Compound, Symmetry, lab value, Functional, Remark, Formation energy from the elements [eV atom⁻¹]
SbGaSe2Te, R3m, -, PET-MAD-S 1.6+D3(BJ) (machine-learned potential), -, -0.30
TiSiC2, P6_3mc, -, revPBE, doubtful: it includes the strain energy of another functional's geometry, -0.13
ScGaAl2As4, I4/mmm, -, SevenNet-0 (machine-learned potential), -, -0.48
Ru2CoAl3, Pmmm, -, DFT (PBE), -, -0.63
AsAlNP, R3m, -, DFT (PBE), -, 0.04
magnesium antimonate (MgSb2O6), P4_2/mnm, "formation enthalpy = -1733 kJ/mol (at 298 K, from the Gibbs energy and entropy)", r2SCAN meta-GGA, -, -2.03
strontium sulfite (SrSO3), P2_1/m, SrSO3 (phase not stated): formation enthalpy = -1177 kJ/mol (298 K), DFT-LDA, doubtful: it includes the strain energy of another functional's geometry, -2.58
Sc2InAlN4, P4/mmm, -, vdW-DF-cx, -, -1.48
Mo2WS5Se, P3m1, -, PBE+D3(BJ), -, -0.94
rutile SnO2, P42/mnm, "formation enthalpy = -577.63 kJ/mol, or -1.9956 eV/atom (tetragonal, 298 K)", DFT (PBEsol), -, -1.54
VW3Se4Te4, P3m1, -, SevenNet-0 (machine-learned potential), doubtful: it includes the strain energy of another functional's geometry, -0.40
manganese distannide (MnSn2), I4/mcm, "formation enthalpy = -27.4 kJ/mol (tetragonal, 298 K)", PET-OMat-S (machine-learned potential), -, -0.04